1. Ag6Ba2La, (10-10) slab, approximately 7 Å in thickness, {11-20}-oriented in the parent hexagonal frame, mercury in place of the outermost silver: r2SCAN meta-GGA (remark: doubtful) density of states within about 0.2 eV of the Fermi level 0.852 states/eV per atom
2. Al4AsInSb4 in No. 160, substitutional Pb impurity at the In site, substitution level 1/4: r2SCAN meta-GGA substitution energy 1.23 eV
3. BaSi2 in No. 62, substitutional Be impurity at the Si site (site 3 of 3), substitution level 1/16: r2SCAN meta-GGA substitution energy 2.05 eV
4. PSi in No. 160, freestanding sheet, 2 monolayers: r2SCAN meta-GGA hole mass (harmonic mean over directions) 3.861 m_e
5. SbAsO3, sheet: HSE06 hybrid DFT theoretical widest gap near the Fermi level 5.284 eV, theoretical gap between filled and empty levels 5.284 eV
6. K2Li2SSe in No. 99, substitutional P impurity at the S site, substitution level 1/4: HSE06 hybrid DFT lattice constant a 4.448 Å, lattice constant c 7.090 Å, mean distance from the doped site to its 4 nearest neighbours 2.623 Å, change in volume per atom 1.775 %
7. CoHf3PdSi4 in No. 8: GGA-PBEsol volume 15.3 Å³ per atom
8. GeP in R-3m, sheet, 1 layer: HSE06+D3(BJ) (remark: doubtful: it includes the strain energy of another functional's geometry) formation energy 0.10 eV per atom
9. HfTaGe in I4/mmm: r2SCAN+D3(BJ)-ATM volume 18.1 Å³ per atom
10. Cd3SeTe4Zn2 in No. 22: HSE06 hybrid DFT theoretical widest gap near the Fermi level 1.590 eV, theoretical gap between filled and empty levels 1.590 eV
11. IrNiSrZn, (11-20) slab, ~8 Å thick, outermost Ir replaced by Co: HSE06 hybrid DFT density of states within about 0.2 eV of the Fermi level 0.323 states/eV per atom, spin polarisation near the Fermi level -5.69 %, largest spin moment on one atom 1.932 μB
12. Mg6Pd5Sn in No. 12, neutral Pd-site vacancy (site 3 of 3), 24-atom host supercell, chemical potentials taken from the elemental phases: PET-OMAD-S (machine-learned potential) (remark: doubtful: it relaxed to a cell whose proportions differ from the given one's by over 8%) formation energy 1.54 eV
13. InAl7N8 in Pm, P substituting for N (site 2 of 8), 1 in 16: HSE06 hybrid DFT theoretical widest gap near the Fermi level 3.092 eV, theoretical gap between filled and empty levels 3.092 eV
14. PdAuIn in R-3m, (11-20) surface, 6.6 Å film: r2SCAN meta-GGA surface energy 0.84 J/m²
15. MgY2Rh3 in P-3m1, Pd substituting for Rh (next to 4 Mg and 4 Y), 1 in 18: HSE06 hybrid DFT substitution energy -0.18 eV
16. Co2Ni9Pt in No. 164: r2SCAN meta-GGA formation energy -0.02 eV per atom
17. AgO4S in No. 82, (100) face, t_film = 5.9 Å: HSE06 hybrid DFT density of states within about 0.2 eV of the Fermi level 0.417 states/eV per atom
18. Mo3GeSi5 in Imm2, (010) surface, 19.3 Å film: r2SCAN meta-GGA work function 4.76 eV
19. C2InV3 in No. 194, neutral In-site vacancy, 48-atom simulation cell: r2SCAN+SOC density of states within about 0.4 eV of the Fermi level 0.613 states/eV per atom
20. AgCrSrTe3 in No. 11, (010) face, t_film = 6.3 Å: DFT-LDA (remark: doubtful: it includes the strain energy of another functional's geometry) surface energy 0.78 J/m²
21. Cr23C6-type Fe23B6 in Fm-3m: GGA-PBEsol spin polarisation near the Fermi level -4.59 %, largest spin moment on one atom 2.489 μB
22. F6InRh in No. 12, freestanding sheet, 1-layer-thick film: rVV10 cleavage energy 0.32 J/m²
23. Cl6HgPt in No. 12, freestanding sheet, 3 monolayers: HISS ionization energy 8.31 eV
24. InLiSe2 in No. 166, (10-10) face, t_film = 6.7 Å: HSEsol ionization energy 6.42 eV
25. YInSe3 in P21/m: GGA-PBEsol bulk modulus 25 GPa
26. Ca3O6W in No. 148: r2SCAN meta-GGA formation energy -3.09 eV per atom; vs experimental value: Ca3O6W (P21/c): formation enthalpy = -2930 kJ/mol, or -3.04 eV/atom (298 K, thermochemical tables)
27. Fe3S4V2 in No. 8: GGA-PBEsol mean distance from V to its 7 nearest neighbours 2.427 Å, mean distance from Fe to its 7 nearest neighbours 2.381 Å
28. Ta3NbC4 in Pm-3m: PET-OMAD-S (machine-learned potential) bulk modulus 299 GPa
29. S5Te3Zn8 in No. 156, substitutional Hg impurity at the Zn site (site 6 of 8), substitution level 1/32: HSE06 hybrid DFT lattice constant a 4.042 Å, lattice constant c 26.45 Å, mean distance from the doped site to its 4 nearest neighbours 2.561 Å, change in volume per atom 0.781 %
30. Hf2N2NbTa in No. 99: HSE06 hybrid DFT volume 14.1 Å³ per atom
31. AgAuGaSc in No. 216, (110) face, t_film = 4.6 Å: DFT-LDA density of states within about 0.2 eV of the Fermi level 0.539 states/eV per atom
32. ZrAg5 in C2/m: r2SCAN meta-GGA lattice constant a 9.782 Å, lattice constant b 2.931 Å, lattice constant c 8.356 Å